Calculated properties

DFT (PBEsol) run on Cl4Cs2I2Te [I4/m] finished: average volume per atom = 35.7 Å³/atom
vdW-DF3-opt1 run on CuInPtSc [F-43m] finished: average volume per atom = 16.7 Å³/atom
DFT (r2SCAN) run on Cu4La3Pd4 [Immm] finished: average volume per atom = 19.5 Å³/atom
DFT (r2SCAN) run on Al4Pt2Ti [R-3m], -0.75% biaxial strain in the (11-20) plane finished: average volume per atom = 15.6 Å³/atom
SOGGA11 run on Al5Cu4Pt [P4/mmm] finished: average volume per atom = 14.2 Å³/atom
DFT (PBEsol) run on InSnO3 [P-31m] finished: average volume per atom = 17.0 Å³/atom
PET-MAD-S 1.6 (machine-learned potential) run on NiS6Ti3 [R-3], +1.6% biaxial strain in the (0001) plane finished: average volume per atom = 17.3 Å³/atom [expt.: unstrained NiS6Ti3 (R-3): volume 16.95 Å³/atom (diffraction)]
DFT (PBEsol) run on AgCuIn2S3Te [Cm] finished: average volume per atom = 24.2 Å³/atom